Simulation summary

Crystal  Symmetry  Case  observed  Functional  Remark  Result
NiIn₂Co₅  R3m, No. 160  biaxially strained by -1% in the (101̄0) plane  -  DFT (PBEsol)  -  lattice constant a 2.756 Å; lattice constant c 47.99 Å; density 9.307 g/cm³; mean distance to the nearest neighbour 2.467 Å; shortest distance from Co to its first shell of neighbours 2.380 Å; longest distance from Co to its first shell of neighbours 2.756 Å
FeIr4In3  P4/mmm  +2.4% biaxial strain in the (001) plane, other dimensions held  -  GAM  doubtful: it relaxed to a cell whose proportions differ from the given one's by over 8%  density of states within about 0.2 eV of the Fermi level 0.729 states/eV per atom; spin polarisation near the Fermi level -31.44 %; largest spin moment on one atom 3.454 μB; energy relative to the unstrained cell 18.55 meV/atom; mean in-plane stress, positive in tension 7.403 GPa
monoclinic barium bismuthate  C2/m, No. 12  -  a = 6.182, b = 6.136, c = 8.663 Å (monoclinic distorted perovskite, ceramic, 300 K, X-ray powder diffraction, on the paper's own axes); BaBiO3 (orthorhombic): density 7.88 g/cm³  DFT (r2SCAN)  -  lattice constant a 10.65 Å; lattice constant b 6.156 Å; lattice constant c 6.214 Å; density 7.881 g/cm³; mean distance to the nearest neighbour 2.261 Å; β of the conventional cell 125.3 °
CdAsI  P2₁/m, No. 11  +3% equibiaxial strain in (001), other strain components zero  -  rVV10  -  mean distance to the nearest neighbour 2.731 Å; shortest distance from Cd to its first shell of neighbours 2.727 Å; longest distance from Cd to its first shell of neighbours 2.869 Å
ZnHg₅STe₅  P3m1, No. 156  -  -  hybrid DFT (HSE06)  doubtful: it includes the strain energy of another functional's geometry  energy of formation -0.29 eV/atom
Sr2IrCu  R3m  -  -  DFT (LDA)  -  density of states within about 0.2 eV of the Fermi level 0.600 states/eV per atom; mean Fermi velocity 2.409 10⁵ m/s
HgPtF₆  R3̄, No. 148  -  -  DFT (PBEsol)  -  shear modulus (Hill average) 11.03 GPa; Young's modulus (Hill average) 29.67 GPa; elastic constant C11 42.88 GPa; elastic constant C12 18.87 GPa; elastic constant C13 29.80 GPa
SbB₃N₂P₂  P3m1, No. 156  -  -  DFT (r2SCAN)  -  energy of formation -0.05 eV/atom
MoV₂O₈  C2/m, No. 12  -  -  SCAN+rVV10  doubtful: it includes the strain energy of another functional's geometry  energy of formation -2.35 eV/atom
MoWNbSe₆  P3m1, No. 156  -  -  DFT (r2SCAN)  -  calculated band gap 0.00 eV
PbPt₇  Fm3̄m, No. 225  -  -  vdW-DF  doubtful: the average over energy may be far from the value at the Fermi level itself, and can even change the other way  density of states within about 0.2 eV of the Fermi level 1.164 states/eV per atom
potassium ytterbium diselenide  P6₃/mmc, No. 194  -  KYbSe2 (R-3m): volume 27.68 Å³/atom (293 K, diffraction)  DFT (r2SCAN)  -  volume 28.0 Å³/atom
ZnMg₃O₄  Cmmm, No. 65  keeping the Mg₃MnO₄ lattice  -  PET-OMat-S (machine-learned potential)  -  shear modulus (Hill average) 84.95 GPa; Young's modulus (Hill average) 209.4 GPa; Poisson's ratio (Hill average) 0.233; longitudinal speed of sound in a polycrystal 7.667 km/s; transverse speed of sound in a polycrystal 4.526 km/s; elastic Debye temperature 690.1 K
SnTlCaNa  F4̄3m, No. 216  -  -  DFT (PBEsol)  -  lowest optical phonon at the zone centre (negative if imaginary) 47.93 cm⁻¹
SnHfCd₂Cu₄S₈  Amm2, No. 38  uniaxial strain ε = -1.6% along [100]  -  hybrid DFT (HSE06)  -  calculated smallest direct gap 1.761 eV; energy relative to the unstrained cell 1.152 meV/atom; uniaxial stress, positive in tension -1.155 GPa
Li2ThBi2  P-3m1  -  -  DFT (PBEsol)  doubtful  mean electronic relative permittivity 16.77; long-wavelength refractive index (mean over directions) 4.095
ZnPdY₂O₆  R3̄, No. 148  -  -  optB88-vdW  -  calculated smallest direct gap 1.753 eV
Ni₃VSe₄  P4̄2m, No. 111  -  -  DFT (PBEsol)  -  volume 18.2 Å³/atom
Cu6InSn  P-6m2  -  -  hybrid DFT (HSE06)  -  volume 14.3 Å³/atom
ZrVTiTaS₈  P2/m, No. 10  -  -  HSE06+D3(BJ)  -  net moment 0.17 μB/atom
LuHfIn  P4/nmm  -  -  DFT (r2SCAN)  -  volume 25.0 Å³/atom
ZrAu₃NaTe₄  P4̄2m, No. 111  biaxially strained by -1.2% in the (100) plane  -  hybrid DFT (HSE06)  -  lattice constant c 7.021 Å; density 7.387 g/cm³; mean distance to the nearest neighbour 2.783 Å; shortest distance from Zr to its first shell of neighbours 2.811 Å; longest distance from Zr to its first shell of neighbours 3.157 Å; strain normal to the (100) plane 1.188 %
CaBi2SnO6  R3  -  -  WC  doubtful: it includes the strain energy of another functional's geometry  energy of formation -1.77 eV/atom
Ta₂Sn₂SSe₇  P3m1, No. 156  biaxially strained by +1.6% in the (0001) plane  -  HSE06+D3(BJ)  -  calculated band gap 0.00 eV